Q: What does PBEsol give for Ba3 Cu2 Si4 (C2/m)?
A: The bulk elastic modulus is 57 GPa.

Q: What does r2SCAN give for Cs1 F1 Sr1 Te1 (P4/nmm)?
A: The bulk elastic modulus is 27 GPa.

Task: estimate the PBEsol result for Bi1 P1 Sr2 Zn1 (Cmc21).
Answer: bulk elastic modulus 41 GPa

Q: What does PBEsol give for Cu1 Rh2 W1 (I4/mmm)?
A: The bulk elastic modulus is 287 GPa.

Q: What does PBEsol give for Al4 Ca2 Pd3 Pt3 (Cmmm)?
A: The bulk elastic modulus is 132 GPa.

Task: estimate the PBEsol result for TiFeIrGa (F-43m).
Answer: bulk elastic modulus 237 GPa

Task: estimate the PET-OMat-S (machine-learned potential) result for Mo2 Pd3 (I4/mmm).
Answer: bulk elastic modulus 200 GPa

In experiments on AlAs (F-43m), the bulk modulus is 74 GPa (X-ray diffraction in a diamond anvil cell).
Task: estimate the PBEsol result for wurtzite AlAs (P63mc).
Answer: bulk elastic modulus 72 GPa

Task: estimate the r2SCAN result for Zr2VCo3 (R-3m).
Answer: bulk elastic modulus 187 GPa

Q: What does PBEsol give for MgBePb2As4 (I-4)?
A: The bulk elastic modulus is 53 GPa.

Task: estimate the MACE-MPA-0 (machine-learned potential) result for Au4 Co1 Ru4 (I4/mmm).
Answer: bulk elastic modulus 177 GPa

Q: What does PET-OMAD-S (machine-learned potential) give for Mg3Cd5Si4 (P-43m)?
A: The bulk elastic modulus is 61 GPa.

Q: What does PET-OMat-S (machine-learned potential) give for Co1 Ga2 Ti6 (P-62m)?
A: The bulk elastic modulus is 119 GPa.

Task: estimate the PET-OMat-S (machine-learned potential) result for Al5 Cu2 Ni1 Ru2 (Cm).
Answer: bulk elastic modulus 136 GPa

Q: What does PET-OMat-S (machine-learned potential) give for NbAu4 (I4/m)?
A: The bulk elastic modulus is 148 GPa.

Q: What does r2SCAN give for ordered Mg0.5Zn0.5Te (Pmn21)?
A: The bulk elastic modulus is 43 GPa.